r2SCAN+U run on KSrCrF6 (space group No. 159) (remark: the magnetic order is undecided) finished: maximum on-site magnetic moment = 2.39 Bohr magnetons, μ_0M_s = 0.28 T, energetic preference for ferromagnetism over the lowest-lying alternative ordering = 0.0 meV per magnetic atom
r2SCAN+rVV10 run on CsFeCrTe2 (space group No. 119) (remark: the magnetic order is undecided) finished: maximum on-site magnetic moment = 3.73 Bohr magnetons, μ_0M_s = 0.08 T, magnitude of the spin polarisation P at the Fermi energy = 100 %, energetic preference for ferromagnetism over the lowest-lying alternative ordering = -309.9 meV per magnetic atom
r2SCAN+U run on BaPbLaFeO6 (space group No. 1) finished: maximum on-site magnetic moment = 3.95 Bohr magnetons, μ_0M_s = 0.00 T, energetic preference for ferromagnetism over the lowest-lying alternative ordering = -55 meV per magnetic atom
r2SCAN+rVV10 run on FeO (space group I-4m2) finished: maximum on-site magnetic moment = 3.13 Bohr magnetons, energetic preference for ferromagnetism over the lowest-lying alternative ordering = -50.2 meV per magnetic atom; vs experiment: FeO (Fm-3m): ordered moment = 4.03 μB (for Fe, for the composition Fe₀.₉₉O, at 8 K, by neutron diffraction, on a powder)